First-principles data

AlCl3 (C2/m) (at 2 GPa) was studied in MACE-MPA-0+D3(BJ) (machine-learned potential), where its average volume per atom equals 21.0 Å³/atom. Experiment gives AlCl3 (C2/m) at ambient pressure a volume of 22.09 Å³/atom (diffraction). Within GGA-PBEsol, CuMnO2 (P-1, No. 2) (+1.2% isotropic strain within the (100) plane) is found to have a calculated band gap Eg of 0.62 eV. Within GGA-PBEsol, In2Al4PAs5 (P3m1, No. 156) (shear strain of +1.8% between the [1-100] and [11-20] directions) is found to have a density of electronic states g(E) within roughly 0.4 eV on either side of the Fermi level of 0.303 states/eV per atom, an elastic strain energy of 0.433 meV per atom and a shearing stress (τ) of 0.442 GPa. BaPbSn2O6 (P4/mmm, No. 123) was studied in GGA-PBEsol, where its bulk modulus equals 156 GPa. Within GGA-PBE, Mn3AlB2 (P6_3/mmc, No. 194) is found to have a magnetic moment per atom of 0.88 Bohr magnetons per atom. Pt2BeGe (Fm-3m, No. 225) was studied in GGA-PBEsol, where its lowest zone-center optical phonon frequency (negative if imaginary) equals 90.91 1/cm. wurtzite ZnSe (P63mc) (-1.5% biaxial strain in the (0001) plane) was studied in GGA-PBE, where its relative change in the (0001) interplanar spacing equals 0.876 %. Within GGA-PBEsol, NbN (Fm-3m) (remark: doubtful) is found to have an average nearest-neighbor distance of 2.189 Å. Within r²SCAN, cubic barium metastannate (Pm-3m, No. 221) (+1.5% isotropic strain within the (111) plane) is found to have an elastic strain energy of 5.988 meV per atom and a mean in-plane stress (negative in compression) of 4.696 GPa. Ti2WSi2Ge4 (C2) (+1.6% uniaxial strain along [010]) was studied in optB88-vdW, where its density of electronic states g(E) within roughly 0.2 eV on either side of the Fermi level equals 0.312 states/eV per atom. Ba2ZrPbO6 (Fm-3m, No. 225) (+0.75% isotropic strain within the (111) plane) was studied in r²SCAN+rVV10 (remark: doubtful), where its directionally averaged hole effective mass (harmonic mean) equals 1.294 m_e. hafnium germanate (P-42_1m, No. 113) was studied in HSE06, where its calculated direct band gap equals 4.024 eV.